DFT results

At the DFT (LDA) level, NbGe$_2$ (I4/mmm, #139) (under biaxial strain of -0.75% in the (001) plane) shows a density of states within about 0.2 eV of the Fermi level of 0.312 states/eV per atom and a mean Fermi velocity of 6.826 10⁵ m/s. According to GW (G0W0 from HSE06), PbSiO$_4$ (F$\bar{4}$3m, #216) (keeping the SnSiO$_4$ lattice) has a computed band gap of 5.6 eV. According to hybrid DFT (HSE06), Hg$_3$Zn$_3$Se$_4$Te$_2$ (Cm, #8) (under biaxial strain of -1.6% in the (100) plane) has a computed band gap of 0.8 eV. In experiments on unstrained Ca2SnO4 (Pbam), the band gap is 5.05 eV. At the HSEsol level, Ca2SnO4 (Pbam) (+3% biaxial strain in the (010) plane, other dimensions held) shows a computed band gap of 4.0 eV. According to DFT-PBEsol, NaCuC2 (P4/mmm) has an elastic constant C13 of 3.05 GPa, an elastic constant C33 of 458.4 GPa, an elastic constant C44 of 3.07 GPa, a median energy of the optical transitions of 3.800 eV and a Poisson's ratio (Hill average) of 0.289. Experimentally, unstrained Au (Fm-3m) has a volume of 16.88 Å³/atom (293 K, diffraction). According to DFT-PBEsol, Au (under biaxial strain of +1.5% in the (111) plane) has a volume of 17 Å³ per atom. According to DFT-PBEsol, Mo$_2$CrN (P6$_3$/mmc, #194) has a volume of 12 Å³ per atom. At the DFT (r2SCAN) level, Mo$_{12}$As$_3$P (Fm$\bar{3}$, #202) shows a computed band gap of 0.0 eV. According to DFT-PBEsol, Fe$_3$Cu$_2$ (R$\bar{3}$m, #166) (remark: not the ground state) has a volume of 11 Å³ per atom. At the r2SCAN+D3(BJ) level, C$_2$N$_2$Te$_2$Se (Pnma, #62) (pressurized to 1 GPa) shows a lattice constant a of 10.46 Å, a lattice constant b of 14.03 Å, a lattice constant c of 4.364 Å, a density of 4.004 g/cm³, a mean distance to the nearest neighbour of 1.614 Å and a mean distance from the Te site to its first shell of neighbours of 2.062 Å. At the MACE-MPA-0 (machine-learned potential) level, TiIr (Pmma, #51) shows a formation energy of -0.8 eV per atom. At the DFT (LDA) level, UCo4Ga (F-43m) shows a volume of 12 Å³ per atom. In the lab, unstrained Cu2ZnGeS4 (I-4) shows a refractive index of 2.65 (at 886 nm, variable-angle spectroscopic ellipsometry). According to SOGGA, stannite Cu2ZnGeS4 (I-42m) (+1.5% shear strain between [001] and [100]) has an onset of strong absorption (10 per μm) of 1.581 eV, a reflectance at 589 nm of 27.12 %, a refractive index at 589 nm of 3.000, an extinction coefficient at 589 nm of 0.681, a refractive index at 193 nm of 2.470 and an extinction coefficient at 193 nm of 1.989. According to WC, W$_2$CoPt$_2$Ni (P4mm, #99) has a density of states within about 0.2 eV of the Fermi level of 1.084 states/eV per atom, a spin polarisation near the Fermi level of -46.94 % and a largest spin moment on one atom of 1.836 μB. At the r2SCAN+rVV10 level, MoWCoNi$_2$Si$_4$ (C2, #5) (ordered C2 structure with 0% unlike-atom pairs) shows a computed band gap of 0.0 eV. According to HSE06+D3(BJ), C16H8N2 (P-1) (at 2 GPa) has a computed smallest direct gap of 1.978 eV. At the hybrid DFT (HSE06) level, Cu2C3S3 (P-1) (at 12 GPa) shows a computed band gap of 0.0 eV. At the hybrid DFT (HSE06) level, Pt$_3$Ge (P6$_3$/mmc, #194) shows a volume of 15 Å³ per atom. According to hybrid DFT (HSE06), Ba$_3$SnO$_5$ (P$\bar{4}$3m, #215) (keeping the Ba$_3$GeO$_5$ lattice) has a Poisson's ratio (Hill average) of 0.408, a longitudinal speed of sound in a polycrystal of 4.566 km/s, a transverse speed of sound in a polycrystal of 1.798 km/s and an elastic Debye temperature of 227.0 K. At the hybrid DFT (HSE06) level, Pb6SSeTe4 (Cm) (-1% isotropic strain within the (100) plane) shows a lattice constant a of 19.65 Å, a lattice constant b of 4.454 Å, a lattice constant c of 8.999 Å, a density of 8.075 g/cm³, a mean distance to the nearest neighbour of 3.080 Å and a shortest distance from Se to its first shell of neighbours of 3.039 Å. At the DFT-PBEsol level, SiNiGe (Pnma) shows a formation energy of -0.2 eV per atom. At the AM05 level, CaCoGe (C2/m) (at 6 GPa) shows a volume of 17 Å³ per atom. Experimentally, TiNi3 (P63/mmc) has a volume of 11.67 Å³/atom (diffraction). At the DFT-PBEsol level, D022-TiNi$_3$ shows a volume of 11 Å³ per atom. According to DFT-PBEsol, La$_2$NAs (P4/nmm, #129) has a volume of 24 Å³ per atom. At the DFT (LDA) level, C$_6$N$_4$ (Pm$\bar{3}$m, #221) (remark: doubtful: it includes the strain energy of another functional's geometry) shows a formation energy of 0.1 eV per atom. According to DFT (LDA), Cu2AlGaO4 (P-6m2) has a formation energy of -2.0 eV per atom. At the hybrid DFT (HSE06) level, CrIr$_2$Ni$_9$ (P4/mmm, #123) (keeping the CrFe$_2$Ni$_9$ lattice) shows a computed band gap of 0.0 eV. At the DFT (r2SCAN) level, LaY$_2$Co$_4$In$_2$ (C2/m, #12) shows a spin polarisation near the Fermi level of -29.40 % and a largest spin moment on one atom of 1.676 μB. Experimentally, MnAlGe (P4/nmm) has a net moment of 0.567 μB/atom (extrapolated to 0 K, by magnetisation measurements, on a single crystal). At the DFT (LDA) level, Cu2Sb-type MnAlGe (P4/nmm) (+0.5% uniaxial strain along [100]) shows a net magnetic moment of 0.7 μB per atom. According to rVV10, HfBi (P6$_3$/mmc, #194) has a formation energy of 0.1 eV per atom. According to r2SCAN+D3(BJ), SiTe (Imma) (on the lattice of SiSe) has a mean distance to the nearest neighbour of 2.382 Å and a mean distance from the Te site to its 2 nearest neighbours of 2.449 Å. At the DFT-PBEsol level, TiMo$_2$SiN$_2$ (P4mm, #99) shows a volume of 12 Å³ per atom.